Calculated properties

yttrium orthoniobate (P-4m2, no. 115) by HSE -> theoretical smallest direct gap 3.464 eV; vs observed: YNbO4 (C2/c): band gap = 4.4 eV (transmittance)
InBP2 (P-3m1, no. 164) by PBE+D3(BJ) -> formation energy 0.00 eV per atom
InScAsCl (R3m), on the lattice of InGaAsCl by rev-vdW-DF2 (remark: doubtful) -> hole mass (harmonic mean over directions) 2.372 m_e
WC-type NbN (P-6m2), -0.5% biaxial strain in the (0001) plane by GGA-PBE -> strain normal to the (0001) plane 0.176 %